Computed values

We ran PET-OMAD-S (machine-learned potential) on ordered Cd0.4Zn0.6S [R3m] (+3.6% equibiaxial strain in (0001)) and found that its cell volume per atom is 22 A^3/atom.

We ran PBE+U on Sr4MnTaO8 [Cmmm] and found that its calculated band gap on the k-point mesh, which may exceed the true gap (0 if below 0.1 eV) is 1.29 eV.

In experiments on unstrained SiO2 (P42/mnm), the optical gap is 8.75 eV (single crystal, 290 K, optical absorption threshold). When silica [P6_322] (-1.2% equibiaxial strain in (10-10)) is calculated with HSE06@PBE, the calculated minimum direct band gap is 7.336 eV.

We ran DFT-PBEsol on Co2NiAg [P3m1] (uniaxial strain ∥ [0001]: +0.5%) and found that its magnetization M is 1.0 Bohr magnetons per atom.

We ran DFT (LDA) on Mn3Fe3Ni2 [P4mm] (remark: doubtful: it includes the strain energy of another functional's geometry) and found that its ΔE_f is 0.0 eV/atom.

We ran PBE+D3(BJ) on Ge2CO2 [I-4m2] (remark: without LO-TO splitting) and found that its maximum zone-center phonon frequency (no LO-TO splitting) is 775 cm⁻¹.

We ran DFT-PBEsol on Cd2ZnTe3 [Cmc2_1] (+1% equibiaxial strain in (010)) and found that its cell volume per atom is 32 A^3/atom.

When spinel ZnIn2O4 [Fd-3m] (-0.5% biaxial strain in the (001) plane) is calculated with MACE-MPA-0 (machine-learned potential), the strain energy is 0.379 meV per atom and the mean in-plane stress σ_∥ (positive = tensile) is -0.923 GPa.